Simulation summary

1. SSeZr₂ in Ama2: PBEsol mass density 6.599 g/cm3, mean nearest-neighbor separation 2.628 Å, lattice parameter a 7.218 Å, unit cell dimension b 7.262 Å, lattice constant c 11.27 Å
2. S (sulfur) in Pm3̄m, external pressure of 1.5 GPa: WC mean atomic volume 16.3 Å³/atom; vs lab value: S (Fddd) at ambient pressure: volume 25.52 Å³/atom (diffraction)
3. BPt₂ in Pnnm, external pressure of 4 GPa: vdW-DF-cx density of states within about 0.2 eV of the Fermi energy 0.241 states/eV per atom
4. Mg₂S₂SnTe in P3m1: PBEsol theoretical Eg 0.44 eV
5. BCaLiN₂ in I4̄m2: AM05+U bulk elastic modulus 62 GPa
6. Co₃Ni₂Si₅ in P4/mmm: PET-OMat-S (machine-learned potential) mean atomic volume 10.9 Å³/atom
7. CdSn4Se5 in I4/mmm: optPBE-vdW enthalpy of formation -0.47 eV per atom
8. FeIrPt₆ in I4/mmm, -1% isotropic strain within the (001) plane: PBEsol lattice parameter a 3.822 Å, lattice constant c 15.77 Å, mass density 20.45 g/cm3, mean nearest-neighbor separation 2.685 Å, shortest Ir–X distance (X in the first shell) 2.678 Å, distance from Ir to its farthest first-shell neighbor 2.703 Å
9. CaZrSeO6 in P312, +1.6% biaxial strain in the (11-20) plane: PBEsol strain energy 2.691 meV per atom, mean in-plane normal stress in the tension-positive convention 2.341 GPa
10. AuIn₄Y₅ in P4/mmm: PET-OMat-S (machine-learned potential) lowest optical phonon frequency at Γ (imaginary shown as negative) 36.93 1/cm
11. Au₃GeNaTe₄ in P4̄3m: r2SCAN mean atomic volume 31.4 Å³/atom
12. FeNi₉Zn₂ in P4/mmm, external pressure of 2.5 GPa: r2SCAN density of states within about 0.4 eV of the Fermi energy 0.740 states/eV per atom, spin polarization near the Fermi level -50.90 %, maximum spin magnetic moment on a single atom 3.105 μB